formula  symmetry  case  lab value  method  remark  result
Ca2Zn2SiGe(11-20) surface  #187  6.3 Å film  -  LDA  -  density of states within about 0.2 eV of the Fermi energy 0.539 states/eV per atom
BaZnCl4 (barium zinc chloride)  #60  neutral Cl self-interstitial, 24-atom cell  -  SOGGA  -  net μ_spin per cell 1 μ_B; largest atomic spin magnetic moment 0.438 μ_B
Al2AsSb  #156  neutral vacant As site (site 2 of 2), 32-atom cell, from the pure elements  -  rev-vdW-DF2  doubtful: it includes the strain energy of another functional's geometry  ΔEf 3.68 eV
TaWMo2N4 (tantalum tungsten molybdenum nitride)  #164  Bi replacing Mo, 1 in 8  -  r2SCAN+rVV10  -  substitutional energy 6.02 eV
Mg-Sc-Au compound MgScAu2  -  (110) surface slab, about 9 Å thick, with Cu for the outermost Au  -  mBEEF  -  WF 3.60 eV
RaI4 (radium iodide)  #2  -  -  PET-MAD-S 1.6 (machine-learned potential)  -  arithmetic mean of the Voigt and Reuss shear moduli 5.91 GPa; Young's modulus E in the Hill approximation 15.35 GPa; Poisson's ratio (Voigt–Reuss–Hill average) 0.299; polycrystalline P-wave velocity 1.941 km/s; isotropic aggregate VS 1.039 km/s; Debye temperature derived from elastic moduli 97.49 K
Np-Pd compound NpPd3  #194  (0001) face, 7.1 Å film  -  r2SCAN+SOC  -  density of states within about 0.2 eV of the Fermi energy 0.741 states/eV per atom; largest atomic spin magnetic moment 3.719 μ_B; max. abs. orbital moment on a single atom 1.571 μ_B
AgCd2AlO4 (silver cadmium aluminum oxide)  #121  (100) face, 10.1 Å film  -  PBEsol  -  electron affinity (EA) 6.44 eV
Mo2SeTe3  #12  two-dimensional (2D) nanosheet, 1 layer  -  r2SCAN  doubtful  IP 4.96 eV
Ti2AlO (titanium aluminum oxide)  #194  -  -  PBEsol  -  density of states within about 0.4 eV of the Fermi energy 0.552 states/eV per atom
V-Pd-Cu compound VPd6Cu2  #12  -  -  PBEsol  -  heat of formation -0.15 eV per atom
Nb-Pt-In compound NbPt6In  #123  neutral vacant In site, 32-atom cell, from the pure elements  -  SevenNet-l3i5 (machine-learned potential)  -  ΔEf 2.08 eV
cobalt(III) chloride  -  two-dimensional (2D) nanosheet  -  vdW-DF-cx  -  electron affinity (EA) 5.26 eV
TaPbSe2 (tantalum lead selenide)  #63  -  TaPbSe2 (P-6m2): band gap = 0 eV (a metal, no gap)  SG4  -  theoretical Eg 0.00 eV
Ni-Cu-Al compound NiCu6Al  #123  Au replacing Cu (next to 2 Al, 8 Cu and 2 Ni), 1 in 24  -  r2SCAN  -  substitutional energy 0.04 eV
Zr-Fe-Pd compound ZrFePd4  #216  -  -  r2SCAN  -  atomic volume 16.4 A^3/atom